Calculated properties

According to HISS, ZrInSe [P4/nmm] has an electronic density of states near the Fermi level (within about 0.2 eV) of 0.322 states/eV per atom.

According to DFT (r2SCAN), rubidium hexafluorotantalate(V) [Fm-3m] (+1% uniaxial deformation along [001]) has an E_strained − E_unstrained of 0.274 meV/atom and a stress along the uniaxial loading direction (positive for tension) of 0.322 GPa.

At the DFT (LDA) level, stannous telluride [Pnma] shows a volume of 30.2 A^3/atom. Measurements on SnTe (Fm-3m) find a volume of 31.45 Å³/atom (diffraction).

According to DFT (r2SCAN), sodium scandium selenide (NaScSe2) [P-3m1] has a volume of 23.2 A^3/atom.

According to DFT (PBEsol), Al2BPAs2 [P3m1] (remark: without LO-TO splitting) has a highest optical phonon frequency at Γ of 645 cm⁻¹.

At the PBEsol+D3(BJ) level, Au2MgSiO4 [C2/m] (remark: doubtful: the gap is so narrow that the bands may be inverted) shows a hole eff. mass (directional harmonic avg.) of 0.461 m_e.

According to PET-OMat-S (machine-learned potential), MgMoRu2 [P4/mmm] has a B0 of 166 GPa.

According to hybrid DFT (HSE06), PbSiO4 [I-4] has a ρ_calc of 4.457 g/cm³, an average nearest-neighbor distance ⟨dNN⟩ of 1.695 Å, a lattice parameter a of 5.356 Å, a length of lattice vector c of 7.775 Å and a ⟨d⟩ from the Pb site to its 4 NNs of 2.031 Å.

At the HSE06+D3 level, AgNCO [Cmcm] (-1% (100) biaxial strain) (remark: doubtful: it relaxed to a cell whose proportions differ from the given one's by over 8%) shows a theoretical direct band gap of 3.818 eV, an E_strained − E_unstrained of 0.199 meV/atom and an avg. in-plane stress (+ = tension) of -0.281 GPa.

According to DFT (PBEsol), zircon-type ScVO4 [I41/amd] has a total (electronic + ionic) dielectric constant of 17.9.

According to DFT (r2SCAN), intermetallic MoAuAl [I4mm] has a basal-plane ρλ of 10.80 10⁻¹⁶ Ω m² and a ρ × λ parallel to the c axis of 29.52 10⁻¹⁶ Ω m².

At the DFT (PBEsol) level, HfVTi2N4 [Pmmm] shows an electronic density of states near the Fermi level (within about 0.2 eV) of 0.468 states/eV per atom, a shear modulus (VRH average) of 176.6 GPa, a VRH Young's modulus of 440.8 GPa, an isotropic Poisson ratio (VRH) of 0.248, a longitudinal sound velocity vl (polycrystalline) of 8.036 km/s and a polycrystalline transverse sound velocity of 4.650 km/s.

According to rSCAN, HgSb2Te2Cl2 [C2/m] (remark: doubtful) has a hole eff. mass (directional harmonic avg.) of 2.888 m_e.

According to optB88-vdW, ordered Hf0.5Ti0.5Ir [Imma] has an electronic density of states near the Fermi level (within about 0.4 eV) of 0.758 states/eV per atom.

According to DFT (r2SCAN), Ba2LaNbO6 [C2/m] (+1% uniaxial strain along [010]) has a lowest ω_opt(Γ) (< 0 if imaginary) of 53.34 cm⁻¹, a mean electronic dielectric constant ε∞ of 4.483 and a polarization-averaged long-wavelength refractive index of 2.117.

At the DFT (PBEsol) level, Cu3Pt [R-3m] (on the lattice of Cu3Ni) shows an electronic density of states near the Fermi level (within about 0.2 eV) of 0.373 states/eV per atom and an average Fermi velocity of 7.506 10⁵ m/s.